Relaxed structures from a DFT study of Cu on W's site in WS2 (P63/mmc)

They can include metastable forms and reference structures, such as a clean host or a free molecule. Learned potentials proposed many of the starting structures, and made any amorphous part.

A periodic cell (CuS36W17, charge -1, net moment 4 μB), relaxed in HSE06 with forces of up to 0.18 eV/Å left:
54
Lattice="9.5115 0 0 4.7557 8.2372 0 0 0 12.4942" pbc="T T T"
S 1.672 0.848 1.493
S 9.501 3.778 1.49
S 7.942 6.418 1.535
S 4.804 0.905 1.566
S 6.345 3.628 1.602
S 3.174 3.662 1.559
S 4.728 6.421 1.604
S 11.113 6.456 1.566
S 8.004 0.958 1.737
Cu 9.848 2.025 2.921
W 3.197 1.799 3.082
W 4.743 4.564 3.123
W 7.913 4.624 3.098
W 11.084 4.613 3.08
W 6.374 7.282 3.098
W 9.504 7.317 3.118
W 6.305 1.792 3.184
W 12.633 7.305 3.187
S 1.534 0.907 4.575
S 3.137 3.641 4.63
S 9.482 3.629 4.579
S 4.705 0.894 4.687
S 6.349 3.666 4.665
S 4.764 6.404 4.667
S 7.928 6.409 4.673
S 11.052 6.371 4.687
S 7.787 0.829 4.8
S 3.163 1.825 7.805
S 6.335 1.826 7.803
S 9.506 1.827 7.804
S 4.749 4.572 7.806
S 7.922 4.571 7.806
S 11.089 4.57 7.804
S 6.335 7.32 7.806
S 9.505 7.318 7.806
S 12.677 7.318 7.803
W 1.583 0.916 9.356
W 4.755 0.916 9.354
W 7.925 0.915 9.352
W 3.168 3.66 9.353
W 6.339 3.659 9.354
W 9.51 3.66 9.355
W 4.753 6.407 9.354
W 7.924 6.406 9.354
W 11.097 6.407 9.353
S 3.165 1.826 10.903
S 6.337 1.824 10.904
S 9.503 1.825 10.905
S 4.75 4.572 10.902
S 7.919 4.571 10.902
S 11.092 4.573 10.902
S 6.334 7.317 10.902
S 9.507 7.318 10.901
S 12.676 7.32 10.903

A periodic cell (CuS36W17, charge -2, net moment 3 μB), relaxed in HSE06 with forces of up to 0.11 eV/Å left:
54
Lattice="9.5115 0 0 4.7557 8.2372 0 0 0 12.4942" pbc="T T T"
S 7.803 0.841 1.44
S 4.713 0.896 1.533
S 7.927 6.418 1.54
S 11.057 6.388 1.535
S 3.127 3.638 1.608
S 6.346 3.667 1.568
S 4.764 6.39 1.558
S 1.548 0.906 1.663
S 9.489 3.656 1.654
W 6.301 1.8 3.048
W 12.655 7.29 3.045
W 3.216 1.782 3.148
W 4.742 4.563 3.109
W 11.08 4.646 3.148
W 7.891 4.651 3.131
W 6.363 7.247 3.13
W 9.501 7.322 3.11
Cu 9.884 2.057 3.29
S 8.009 0.962 4.473
S 6.345 3.628 4.627
S 4.725 6.41 4.634
S 1.68 0.844 4.731
S 4.81 0.903 4.672
S 3.161 3.657 4.665
S 9.502 3.802 4.737
S 7.94 6.426 4.706
S 11.117 6.47 4.668
S 3.165 1.827 7.819
S 6.337 1.825 7.819
S 9.502 1.826 7.817
S 4.749 4.572 7.82
S 7.918 4.572 7.82
S 11.091 4.574 7.819
S 6.332 7.318 7.821
S 9.506 7.32 7.822
S 12.675 7.322 7.818
W 1.581 0.916 9.368
W 4.754 0.917 9.371
W 7.924 0.915 9.373
W 3.167 3.66 9.37
W 6.338 3.659 9.37
W 9.509 3.66 9.368
W 4.751 6.407 9.369
W 7.923 6.407 9.37
W 11.096 6.407 9.37
S 3.161 1.826 10.92
S 6.336 1.826 10.923
S 9.506 1.827 10.922
S 4.748 4.571 10.919
S 7.92 4.571 10.919
S 11.089 4.571 10.92
S 6.333 7.32 10.919
S 9.506 7.318 10.919
S 12.676 7.318 10.923

A periodic cell (CuS36W17, net moment 1 μB), relaxed in HSE06 with forces of up to 0.18 eV/Å left:
54
Lattice="9.5115 0 0 4.7557 8.2372 0 0 0 12.4942" pbc="T T T"
S 1.76 0.773 1.468
S 7.88 0.921 1.533
S 7.983 6.347 1.539
S 4.784 0.904 1.554
S 3.089 3.647 1.612
S 6.303 3.699 1.58
S 4.743 6.423 1.563
S 11.076 6.387 1.571
S 9.478 3.622 1.688
Cu 9.647 1.504 2.93
W 3.2 1.774 3.103
W 6.303 1.885 3.105
W 4.705 4.589 3.121
W 6.438 7.257 3.071
W 9.518 7.312 3.121
W 12.636 7.343 3.087
W 7.851 4.602 3.173
W 11.002 4.616 3.18
S 8.014 1.017 4.531
S 1.659 0.851 4.616
S 4.753 6.465 4.619
S 4.78 0.912 4.661
S 3.118 3.632 4.657
S 6.277 3.682 4.692
S 7.934 6.433 4.71
S 11.112 6.467 4.681
S 9.475 3.816 4.763
S 3.168 1.834 7.809
S 6.34 1.835 7.808
S 9.511 1.835 7.809
S 4.75 4.583 7.808
S 7.923 4.582 7.808
S 11.094 4.582 7.807
S 6.338 7.328 7.811
S 9.511 7.328 7.809
S 12.68 7.33 7.807
W 1.588 0.925 9.359
W 4.759 0.926 9.357
W 7.93 0.926 9.358
W 3.171 3.671 9.356
W 6.343 3.671 9.356
W 9.514 3.671 9.355
W 4.756 6.417 9.356
W 7.929 6.415 9.356
W 11.1 6.416 9.356
S 3.17 1.837 10.905
S 6.339 1.837 10.904
S 9.51 1.837 10.906
S 4.75 4.581 10.904
S 7.925 4.58 10.904
S 11.093 4.581 10.905
S 6.339 7.324 10.904
S 9.511 7.326 10.904
S 12.678 7.328 10.905

A periodic cell (CuS36W17, net moment 3 μB), relaxed in HSE06 with forces of up to 0.11 eV/Å left:
54
Lattice="9.5115 0 0 4.7557 8.2372 0 0 0 12.4942" pbc="T T T"
S 4.76 0.9 1.534
S 7.942 6.419 1.534
S 11.085 6.421 1.533
S 1.591 0.893 1.593
S 7.936 0.917 1.603
S 3.157 3.652 1.566
S 6.341 3.66 1.563
S 9.498 3.697 1.58
S 4.757 6.404 1.566
W 3.208 1.808 3.108
W 6.292 1.821 3.107
Cu 9.538 1.849 3.115
W 4.746 4.566 3.106
W 7.903 4.625 3.104
W 11.099 4.62 3.103
W 6.371 7.274 3.109
W 9.512 7.322 3.107
W 12.652 7.278 3.107
S 1.598 0.889 4.632
S 7.93 0.911 4.618
S 3.156 3.653 4.645
S 6.343 3.66 4.647
S 9.499 3.685 4.624
S 4.756 6.4 4.65
S 4.76 0.899 4.681
S 7.944 6.415 4.68
S 11.085 6.417 4.679
S 3.17 1.828 7.81
S 6.341 1.828 7.809
S 9.511 1.829 7.81
S 4.755 4.575 7.81
S 7.927 4.574 7.809
S 11.096 4.574 7.809
S 6.341 7.321 7.81
S 9.511 7.322 7.811
S 12.682 7.322 7.809
W 1.589 0.919 9.358
W 4.76 0.919 9.358
W 7.931 0.919 9.358
W 3.174 3.664 9.358
W 6.346 3.663 9.357
W 9.516 3.664 9.357
W 4.76 6.411 9.358
W 7.93 6.41 9.358
W 11.102 6.41 9.357
S 3.169 1.829 10.907
S 6.342 1.829 10.907
S 9.511 1.83 10.905
S 4.755 4.575 10.905
S 7.926 4.575 10.906
S 11.095 4.575 10.906
S 6.341 7.322 10.906
S 9.512 7.321 10.905
S 12.681 7.322 10.906

A periodic cell (CuS36W17, charge +1, net moment 2 μB), relaxed in DD-RSH-CAM with forces of up to 0.15 eV/Å left:
54
Lattice="9.5115 0 0 4.7557 8.2372 0 0 0 12.4942" pbc="T T T"
S 1.702 0.817 1.503
S 7.854 0.88 1.506
S 7.97 6.374 1.538
S 4.767 0.905 1.556
S 3.123 3.65 1.603
S 6.336 3.68 1.581
S 9.49 3.681 1.637
S 4.755 6.419 1.56
S 11.072 6.385 1.568
Cu 9.543 1.54 2.958
W 3.199 1.792 3.113
W 6.307 1.839 3.102
W 4.731 4.583 3.119
W 6.425 7.272 3.086
W 9.515 7.32 3.121
W 12.634 7.321 3.087
W 7.905 4.62 3.164
W 11.034 4.612 3.171
S 1.628 0.876 4.62
S 7.95 0.955 4.596
S 4.756 6.449 4.633
S 4.775 0.915 4.666
S 3.148 3.644 4.666
S 6.319 3.664 4.677
S 7.937 6.44 4.711
S 11.106 6.458 4.68
S 9.493 3.812 4.753
S 3.171 1.831 7.808
S 6.34 1.833 7.808
S 9.512 1.833 7.808
S 4.753 4.58 7.807
S 7.927 4.58 7.806
S 11.094 4.579 7.804
S 6.341 7.327 7.808
S 9.51 7.327 7.809
S 12.682 7.327 7.805
W 1.59 0.924 9.357
W 4.76 0.925 9.358
W 7.932 0.925 9.356
W 3.174 3.67 9.354
W 6.346 3.67 9.353
W 9.516 3.671 9.353
W 4.76 6.418 9.355
W 7.93 6.415 9.355
W 11.102 6.415 9.353
S 3.168 1.836 10.905
S 6.341 1.837 10.903
S 9.511 1.837 10.904
S 4.753 4.581 10.902
S 7.925 4.58 10.902
S 11.095 4.582 10.903
S 6.34 7.326 10.903
S 9.512 7.324 10.902
S 12.678 7.327 10.902

A periodic cell (CuS36W17, net moment 3 μB), relaxed in DD-RSH-CAM with forces of up to 0.16 eV/Å left:
54
Lattice="9.5115 0 0 4.7557 8.2372 0 0 0 12.4942" pbc="T T T"
S 1.681 0.84 1.503
S 7.843 0.862 1.498
S 4.756 0.906 1.554
S 3.138 3.659 1.596
S 6.371 3.663 1.593
S 9.5 3.701 1.647
S 4.752 6.392 1.555
S 7.956 6.392 1.551
S 11.072 6.394 1.558
Cu 9.512 1.533 2.954
W 3.193 1.803 3.105
W 6.309 1.812 3.101
W 4.751 4.569 3.119
W 6.381 7.279 3.089
W 9.512 7.328 3.119
W 12.645 7.288 3.089
W 7.948 4.638 3.169
W 11.059 4.625 3.163
S 1.597 0.904 4.606
S 7.934 0.93 4.599
S 4.753 6.424 4.641
S 4.76 0.916 4.662
S 3.159 3.646 4.665
S 6.349 3.646 4.667
S 7.924 6.462 4.697
S 11.103 6.457 4.686
S 9.5 3.832 4.75
S 3.17 1.834 7.806
S 6.342 1.833 7.806
S 9.512 1.834 7.807
S 4.755 4.58 7.806
S 7.926 4.581 7.805
S 11.096 4.581 7.805
S 6.34 7.328 7.807
S 9.512 7.328 7.807
S 12.682 7.328 7.806
W 1.589 0.925 9.358
W 4.76 0.925 9.357
W 7.932 0.925 9.358
W 3.174 3.67 9.356
W 6.346 3.67 9.356
W 9.516 3.671 9.355
W 4.76 6.416 9.356
W 7.93 6.415 9.356
W 11.102 6.415 9.355
S 3.171 1.837 10.907
S 6.34 1.836 10.906
S 9.511 1.837 10.908
S 4.755 4.58 10.906
S 7.927 4.58 10.906
S 11.095 4.58 10.906
S 6.341 7.325 10.906
S 9.512 7.326 10.905
S 12.681 7.325 10.906

A periodic cell (CuS36W17, charge -1), relaxed in DD-RSH-CAM with forces of up to 0.15 eV/Å left:
54
Lattice="9.5115 0 0 4.7557 8.2372 0 0 0 12.4942" pbc="T T T"
S 1.757 0.767 1.454
S 9.474 3.865 1.485
S 7.948 6.41 1.51
S 4.831 0.912 1.585
S 3.134 3.643 1.567
S 6.342 3.629 1.614
S 4.725 6.411 1.604
S 11.129 6.473 1.586
S 8.048 0.984 1.762
Cu 9.817 2 2.814
W 3.17 1.75 3.073
W 4.723 4.552 3.131
W 11.026 4.616 3.08
W 7.869 4.668 3.129
W 6.388 7.221 3.107
W 9.5 7.317 3.124
W 6.326 1.811 3.203
W 12.662 7.31 3.203
S 1.596 0.849 4.594
S 3.088 3.611 4.616
S 9.459 3.741 4.631
S 4.706 0.9 4.68
S 6.329 3.667 4.692
S 4.761 6.391 4.685
S 7.936 6.425 4.722
S 11.058 6.375 4.683
S 7.811 0.841 4.797
S 3.163 1.826 7.798
S 6.335 1.826 7.796
S 9.508 1.827 7.797
S 4.747 4.57 7.799
S 7.921 4.571 7.798
S 11.089 4.571 7.797
S 6.334 7.32 7.799
S 9.507 7.32 7.799
S 12.676 7.319 7.796
W 4.755 0.917 9.349
W 7.926 0.916 9.347
W 3.167 3.66 9.35
W 6.339 3.66 9.349
W 4.753 6.407 9.349
W 7.924 6.407 9.348
W 11.098 6.407 9.348
W 1.584 0.916 9.352
W 9.51 3.661 9.35
S 3.166 1.826 10.902
S 6.338 1.825 10.902
S 9.505 1.826 10.903
S 4.749 4.571 10.9
S 7.919 4.572 10.897
S 11.091 4.574 10.901
S 6.335 7.315 10.899
S 9.508 7.318 10.899
S 12.676 7.32 10.901

A periodic cell (CuS36W17, charge -4, net moment 1 μB), relaxed in DD-RSH-CAM with forces of up to 0.23 eV/Å left:
54
Lattice="9.5115 0 0 4.7557 8.2372 0 0 0 12.4942" pbc="T T T"
S 9.486 3.804 1.527
S 1.671 0.832 1.553
S 4.771 0.918 1.558
S 7.901 0.903 1.589
S 3.161 3.655 1.59
S 6.358 3.659 1.587
S 4.763 6.428 1.599
S 7.952 6.431 1.553
S 11.105 6.43 1.558
W 3.208 1.796 3.125
W 6.312 1.812 3.122
Cu 9.939 2.075 3.118
W 4.757 4.577 3.123
W 11.084 4.629 3.118
W 7.93 4.651 3.114
W 6.407 7.283 3.132
W 9.519 7.326 3.123
W 12.649 7.303 3.13
S 1.688 0.822 4.716
S 4.774 0.916 4.689
S 7.896 0.892 4.668
S 3.158 3.658 4.655
S 6.364 3.66 4.651
S 9.486 3.776 4.687
S 4.761 6.421 4.661
S 7.959 6.419 4.693
S 11.101 6.419 4.689
S 3.182 1.837 7.812
S 6.354 1.83 7.806
S 9.524 1.839 7.812
S 4.771 4.586 7.812
S 7.935 4.582 7.815
S 11.106 4.583 7.813
S 6.347 7.327 7.815
S 9.524 7.33 7.813
S 12.69 7.336 7.805
W 1.602 0.923 9.368
W 4.773 0.925 9.37
W 7.941 0.926 9.37
W 3.187 3.672 9.37
W 6.354 3.659 9.369
W 9.526 3.673 9.371
W 4.761 6.422 9.37
W 7.938 6.419 9.37
W 11.114 6.419 9.37
S 3.181 1.836 10.928
S 6.355 1.83 10.936
S 9.525 1.837 10.927
S 4.772 4.585 10.927
S 7.932 4.581 10.922
S 11.108 4.584 10.925
S 6.348 7.33 10.926
S 9.525 7.329 10.927
S 12.69 7.335 10.932

A periodic cell (CuS36W17, charge -4, net moment 1 μB), relaxed in DD-RSH-CAM with forces of up to 0.13 eV/Å left:
54
Lattice="9.5115 0 0 4.7557 8.2372 0 0 0 12.4942" pbc="T T T"
S 4.771 0.912 1.544
S 7.958 6.43 1.546
S 11.099 6.426 1.549
S 1.632 0.874 1.583
S 7.898 0.9 1.596
S 3.18 3.667 1.584
S 6.36 3.661 1.589
S 9.501 3.734 1.568
S 4.767 6.429 1.595
W 3.246 1.818 3.125
W 6.297 1.812 3.123
Cu 9.885 2.043 3.12
W 4.765 4.582 3.124
W 11.12 4.644 3.119
W 7.916 4.656 3.117
W 6.408 7.27 3.128
W 9.519 7.328 3.124
W 12.642 7.294 3.126
S 1.64 0.871 4.675
S 4.772 0.912 4.703
S 7.894 0.893 4.659
S 3.178 3.669 4.661
S 6.365 3.663 4.653
S 9.499 3.72 4.66
S 4.764 6.425 4.658
S 7.961 6.423 4.701
S 11.098 6.421 4.697
S 3.187 1.84 7.82
S 6.36 1.833 7.819
S 9.53 1.838 7.819
S 4.771 4.593 7.812
S 7.926 4.576 7.822
S 11.105 4.587 7.823
S 6.349 7.331 7.821
S 9.522 7.323 7.82
S 12.692 7.333 7.81
W 1.606 0.923 9.369
W 4.779 0.91 9.37
W 7.952 0.917 9.37
W 3.194 3.687 9.369
W 6.342 3.668 9.37
W 9.524 3.675 9.37
W 4.764 6.429 9.368
W 7.935 6.412 9.371
W 11.114 6.424 9.37
S 3.186 1.839 10.919
S 6.36 1.833 10.925
S 9.531 1.838 10.919
S 4.77 4.597 10.925
S 7.926 4.574 10.917
S 11.107 4.586 10.916
S 6.348 7.332 10.919
S 9.523 7.322 10.921
S 12.693 7.333 10.928

A periodic cell (CuS36W17, charge -1, net moment 2 μB), relaxed in DD-RSH-CAM with forces of up to 0.13 eV/Å left:
54
Lattice="9.5115 0 0 4.7557 8.2372 0 0 0 12.4942" pbc="T T T"
S 7.813 0.848 1.487
S 4.724 0.898 1.544
S 7.941 6.423 1.524
S 11.065 6.394 1.543
S 1.597 0.871 1.624
S 3.143 3.647 1.597
S 6.36 3.658 1.575
S 9.481 3.717 1.618
S 4.764 6.406 1.564
W 3.211 1.791 3.136
W 6.3 1.79 3.074
W 4.752 4.569 3.113
W 11.09 4.64 3.138
W 7.897 4.678 3.132
W 6.39 7.242 3.13
W 9.498 7.318 3.115
W 12.644 7.292 3.066
Cu 9.806 2.014 3.223
S 7.926 0.919 4.56
S 6.358 3.634 4.639
S 4.738 6.421 4.643
S 1.669 0.84 4.708
S 4.784 0.904 4.674
S 3.164 3.657 4.663
S 9.493 3.796 4.715
S 7.951 6.429 4.727
S 11.109 6.449 4.672
S 3.165 1.827 7.817
S 6.337 1.825 7.817
S 9.504 1.827 7.816
S 4.749 4.572 7.818
S 7.919 4.572 7.818
S 11.091 4.573 7.817
S 6.334 7.319 7.818
S 9.507 7.321 7.819
S 12.676 7.321 7.817
W 1.583 0.917 9.367
W 4.755 0.918 9.369
W 7.925 0.916 9.371
W 3.168 3.661 9.369
W 6.34 3.66 9.368
W 9.51 3.661 9.367
W 4.753 6.408 9.368
W 7.924 6.407 9.368
W 11.098 6.407 9.369
S 3.163 1.826 10.92
S 6.336 1.826 10.922
S 9.506 1.827 10.921
S 4.749 4.571 10.918
S 7.921 4.571 10.918
S 11.09 4.572 10.919
S 6.335 7.319 10.918
S 9.507 7.318 10.918
S 12.677 7.319 10.922

A periodic cell (CuS36W17, charge -1, net moment 4 μB), relaxed in DD-RSH-CAM with forces of up to 0.12 eV/Å left:
54
Lattice="9.5115 0 0 4.7557 8.2372 0 0 0 12.4942" pbc="T T T"
S 1.658 0.852 1.511
S 9.496 3.762 1.51
S 7.94 6.417 1.535
S 4.79 0.903 1.558
S 7.926 0.913 1.636
S 6.344 3.638 1.59
S 3.161 3.656 1.567
S 4.737 6.417 1.59
S 11.104 6.443 1.558
Cu 9.786 1.987 2.999
W 3.207 1.79 3.095
W 4.742 4.565 3.118
W 7.914 4.628 3.102
W 11.081 4.626 3.095
W 6.378 7.281 3.102
W 9.507 7.319 3.115
W 6.306 1.794 3.154
W 12.636 7.306 3.154
S 1.583 0.884 4.622
S 3.141 3.643 4.636
S 9.486 3.679 4.624
S 4.733 0.897 4.684
S 7.834 0.859 4.742
S 6.347 3.661 4.658
S 4.76 6.407 4.659
S 7.931 6.41 4.678
S 11.07 6.396 4.684
S 3.164 1.826 7.804
S 6.337 1.826 7.802
S 9.507 1.827 7.803
S 4.75 4.572 7.804
S 7.922 4.571 7.804
S 11.09 4.571 7.803
S 6.335 7.319 7.805
S 9.506 7.319 7.806
S 12.677 7.319 7.801
W 1.584 0.916 9.356
W 4.756 0.917 9.355
W 7.926 0.916 9.353
W 3.169 3.661 9.355
W 6.34 3.66 9.354
W 9.511 3.661 9.356
W 4.754 6.408 9.355
W 7.924 6.406 9.355
W 11.098 6.407 9.354
S 3.166 1.827 10.906
S 6.338 1.825 10.907
S 9.505 1.826 10.908
S 4.75 4.572 10.905
S 7.92 4.571 10.905
S 11.092 4.573 10.906
S 6.335 7.318 10.906
S 9.507 7.318 10.904
S 12.676 7.32 10.906

A periodic cell (CuS36W17, charge -2, net moment 1 μB), relaxed in DD-RSH-CAM with forces of up to 0.16 eV/Å left:
54
Lattice="9.5115 0 0 4.7557 8.2372 0 0 0 12.4942" pbc="T T T"
S 4.743 0.894 1.53
S 7.843 0.868 1.504
S 7.932 6.42 1.54
S 11.072 6.414 1.532
S 1.603 0.885 1.607
S 3.132 3.64 1.601
S 6.348 3.663 1.577
S 9.495 3.71 1.602
S 4.761 6.399 1.57
W 3.231 1.773 3.131
W 6.294 1.799 3.08
W 4.742 4.564 3.114
W 7.895 4.652 3.127
W 11.079 4.662 3.131
W 6.37 7.253 3.127
W 9.508 7.325 3.114
W 12.648 7.288 3.079
Cu 9.808 2.009 3.205
S 7.935 0.921 4.572
S 6.346 3.641 4.639
S 4.738 6.408 4.646
S 1.659 0.855 4.703
S 4.792 0.899 4.689
S 3.146 3.648 4.651
S 9.5 3.773 4.707
S 7.94 6.422 4.705
S 11.105 6.454 4.685
S 3.165 1.827 7.817
S 6.338 1.825 7.817
S 9.504 1.827 7.816
S 4.749 4.572 7.818
S 7.92 4.572 7.817
S 11.091 4.573 7.817
S 6.333 7.319 7.818
S 9.507 7.321 7.819
S 12.676 7.322 7.816
W 1.583 0.916 9.368
W 4.755 0.918 9.371
W 7.925 0.916 9.372
W 3.168 3.661 9.37
W 6.339 3.659 9.37
W 9.51 3.661 9.369
W 4.752 6.408 9.369
W 7.924 6.407 9.369
W 11.098 6.407 9.37
S 3.163 1.826 10.923
S 6.338 1.826 10.927
S 9.506 1.827 10.924
S 4.749 4.572 10.921
S 7.921 4.572 10.921
S 11.091 4.572 10.922
S 6.334 7.319 10.921
S 9.507 7.318 10.921
S 12.677 7.32 10.926

A periodic cell (CuS36W17, net moment 1 μB), relaxed in DD-RSH-CAM with forces of up to 0.13 eV/Å left:
54
Lattice="9.5115 0 0 4.7557 8.2372 0 0 0 12.4942" pbc="T T T"
S 1.714 0.811 1.501
S 4.774 0.898 1.543
S 7.868 0.897 1.513
S 7.964 6.386 1.525
S 3.095 3.632 1.61
S 6.339 3.675 1.585
S 9.497 3.74 1.62
S 4.744 6.388 1.556
S 11.081 6.41 1.562
Cu 9.569 1.55 2.964
W 3.213 1.756 3.109
W 6.306 1.831 3.097
W 4.722 4.563 3.12
W 6.396 7.231 3.087
W 9.512 7.326 3.119
W 12.659 7.306 3.091
W 11.018 4.644 3.165
W 7.889 4.651 3.157
S 1.64 0.871 4.615
S 7.974 0.973 4.576
S 4.75 6.418 4.642
S 4.784 0.908 4.674
S 3.118 3.621 4.655
S 6.324 3.658 4.668
S 7.932 6.447 4.719
S 11.11 6.472 4.683
S 9.497 3.849 4.754
S 3.169 1.833 7.807
S 6.341 1.834 7.807
S 9.512 1.834 7.808
S 4.753 4.58 7.807
S 7.924 4.58 7.807
S 11.095 4.581 7.806
S 6.339 7.328 7.809
S 9.511 7.328 7.809
S 12.681 7.329 7.807
W 1.589 0.924 9.36
W 4.76 0.925 9.357
W 7.931 0.925 9.359
W 3.172 3.669 9.356
W 6.344 3.67 9.357
W 9.515 3.67 9.356
W 4.758 6.415 9.357
W 7.929 6.415 9.357
W 11.102 6.415 9.356
S 3.17 1.836 10.908
S 6.34 1.836 10.907
S 9.511 1.837 10.909
S 4.752 4.579 10.906
S 7.925 4.579 10.906
S 11.095 4.58 10.908
S 6.339 7.324 10.907
S 9.512 7.326 10.906
S 12.681 7.325 10.907

A periodic cell (CuS36W17, net moment 5 μB), relaxed in DD-RSH-CAM with forces of up to 0.21 eV/Å left:
54
Lattice="9.5115 0 0 4.7557 8.2372 0 0 0 12.4942" pbc="T T T"
S 4.76 0.896 1.535
S 7.938 6.415 1.538
S 11.084 6.423 1.535
S 1.615 0.859 1.557
S 7.939 0.918 1.608
S 3.142 3.644 1.573
S 6.338 3.659 1.568
S 9.484 3.719 1.554
S 4.752 6.398 1.567
W 3.202 1.791 3.11
W 6.291 1.814 3.109
Cu 9.697 1.964 3.11
W 4.737 4.56 3.11
W 7.906 4.627 3.11
W 11.081 4.625 3.11
W 6.372 7.273 3.109
W 9.513 7.323 3.11
W 12.646 7.279 3.109
S 7.942 0.918 4.609
S 3.142 3.645 4.647
S 1.615 0.859 4.662
S 4.762 0.896 4.685
S 6.338 3.658 4.651
S 9.483 3.724 4.668
S 4.752 6.398 4.652
S 7.938 6.415 4.681
S 11.085 6.423 4.684
S 3.167 1.827 7.804
S 6.338 1.827 7.804
S 9.508 1.828 7.803
S 4.751 4.572 7.804
S 7.922 4.572 7.805
S 11.093 4.572 7.804
S 6.337 7.318 7.804
S 9.508 7.319 7.806
S 12.679 7.32 7.803
W 1.586 0.917 9.355
W 4.757 0.917 9.356
W 7.929 0.917 9.355
W 3.171 3.662 9.355
W 6.342 3.662 9.355
W 9.512 3.662 9.355
W 4.757 6.407 9.355
W 7.926 6.407 9.355
W 11.099 6.408 9.355
S 3.166 1.826 10.907
S 6.339 1.827 10.907
S 9.509 1.827 10.907
S 4.751 4.572 10.907
S 7.922 4.572 10.906
S 11.093 4.573 10.906
S 6.337 7.318 10.906
S 9.508 7.318 10.905
S 12.679 7.319 10.906

A periodic cell (CuS36W17, net moment 3 μB), relaxed in DD-RSH-CAM with forces of up to 0.17 eV/Å left:
54
Lattice="9.5115 0 0 4.7557 8.2372 0 0 0 12.4942" pbc="T T T"
S 7.943 6.42 1.525
S 11.083 6.411 1.548
S 1.629 0.859 1.563
S 4.753 0.906 1.556
S 7.858 0.867 1.552
S 6.359 3.644 1.575
S 3.16 3.653 1.57
S 9.489 3.74 1.563
S 4.75 6.421 1.572
W 3.192 1.802 3.109
W 6.311 1.788 3.111
Cu 9.732 1.962 3.11
W 4.753 4.569 3.109
W 7.92 4.648 3.11
W 11.083 4.615 3.11
W 6.392 7.272 3.108
W 9.504 7.317 3.109
W 12.631 7.303 3.106
S 6.358 3.644 4.645
S 3.16 3.653 4.649
S 4.749 6.422 4.644
S 1.629 0.857 4.655
S 4.752 0.905 4.663
S 7.859 0.87 4.664
S 9.491 3.741 4.657
S 7.943 6.42 4.693
S 11.085 6.412 4.668
S 3.166 1.826 7.807
S 6.337 1.826 7.806
S 9.507 1.827 7.805
S 4.751 4.572 7.807
S 7.922 4.572 7.807
S 11.092 4.572 7.806
S 6.336 7.319 7.808
S 9.508 7.32 7.808
S 12.678 7.319 7.806
W 1.585 0.917 9.357
W 4.757 0.918 9.357
W 7.927 0.916 9.356
W 3.171 3.662 9.356
W 6.342 3.661 9.356
W 9.512 3.662 9.355
W 4.755 6.408 9.356
W 7.926 6.407 9.356
W 11.099 6.408 9.355
S 3.166 1.827 10.907
S 6.337 1.826 10.907
S 9.507 1.827 10.907
S 4.751 4.572 10.905
S 7.922 4.572 10.904
S 11.092 4.573 10.905
S 6.336 7.319 10.905
S 9.508 7.319 10.905
S 12.677 7.319 10.906

A periodic cell (CuS36W17, charge -1, net moment 2 μB), relaxed in HSE06 with forces of up to 0.25 eV/Å left:
54
Lattice="9.5115 0 0 4.7557 8.2372 0 0 0 12.4942" pbc="T T T"
S 7.815 0.848 1.501
S 7.942 6.423 1.527
S 11.063 6.389 1.549
S 1.588 0.876 1.635
S 4.719 0.9 1.55
S 3.146 3.648 1.598
S 6.36 3.657 1.579
S 9.483 3.709 1.625
S 4.762 6.405 1.567
W 3.2 1.798 3.139
W 6.299 1.791 3.076
W 4.753 4.57 3.113
W 11.089 4.627 3.141
W 7.899 4.676 3.13
W 6.39 7.242 3.126
W 9.497 7.318 3.116
W 12.643 7.29 3.069
Cu 9.819 2.023 3.224
S 7.937 0.922 4.548
S 6.358 3.634 4.635
S 4.738 6.421 4.639
S 1.664 0.846 4.7
S 4.779 0.905 4.671
S 3.169 3.66 4.665
S 9.497 3.792 4.709
S 7.95 6.43 4.722
S 11.105 6.443 4.67
S 3.165 1.827 7.819
S 6.337 1.825 7.819
S 9.504 1.827 7.819
S 4.75 4.572 7.82
S 7.92 4.572 7.82
S 11.091 4.573 7.819
S 6.334 7.319 7.82
S 9.507 7.321 7.822
S 12.676 7.321 7.82
W 1.583 0.917 9.367
W 4.755 0.918 9.369
W 7.925 0.916 9.37
W 3.168 3.661 9.368
W 6.34 3.66 9.368
W 9.51 3.661 9.367
W 4.753 6.408 9.368
W 7.924 6.407 9.367
W 11.097 6.407 9.368
S 3.163 1.827 10.916
S 6.336 1.826 10.919
S 9.506 1.828 10.917
S 4.749 4.572 10.915
S 7.921 4.572 10.914
S 11.091 4.572 10.915
S 6.335 7.32 10.915
S 9.507 7.318 10.915
S 12.676 7.319 10.918

A periodic cell (CuS36W17, charge -2, net moment 1 μB), relaxed in HSE06 with forces of up to 0.23 eV/Å left:
54
Lattice="9.5115 0 0 4.7557 8.2372 0 0 0 12.4942" pbc="T T T"
S 7.836 0.864 1.542
S 7.945 6.417 1.536
S 1.598 0.879 1.622
S 4.73 0.905 1.552
S 3.159 3.657 1.59
S 6.358 3.652 1.588
S 9.493 3.697 1.62
S 4.753 6.417 1.579
S 11.069 6.395 1.553
W 3.207 1.812 3.131
W 6.294 1.797 3.097
W 4.756 4.576 3.117
W 11.096 4.62 3.131
W 7.905 4.662 3.131
W 6.393 7.256 3.119
W 9.495 7.316 3.118
W 12.634 7.291 3.094
Cu 9.864 2.027 3.173
S 7.906 0.901 4.586
S 6.354 3.639 4.643
S 4.742 6.428 4.641
S 1.64 0.866 4.671
S 4.762 0.905 4.68
S 3.171 3.664 4.662
S 9.493 3.753 4.683
S 7.946 6.429 4.708
S 11.089 6.422 4.676
S 3.164 1.827 7.818
S 6.336 1.825 7.816
S 9.503 1.827 7.816
S 4.75 4.573 7.819
S 7.92 4.572 7.819
S 11.09 4.573 7.818
S 6.333 7.319 7.819
S 9.507 7.321 7.819
S 12.674 7.321 7.816
W 1.582 0.916 9.367
W 4.754 0.918 9.367
W 7.923 0.915 9.368
W 3.167 3.661 9.367
W 6.339 3.659 9.367
W 9.509 3.661 9.367
W 4.752 6.408 9.367
W 7.923 6.407 9.367
W 11.097 6.407 9.367
S 3.163 1.827 10.916
S 6.336 1.825 10.919
S 9.504 1.827 10.918
S 4.749 4.572 10.915
S 7.92 4.572 10.915
S 11.09 4.572 10.916
S 6.334 7.319 10.915
S 9.507 7.319 10.915
S 12.675 7.32 10.919
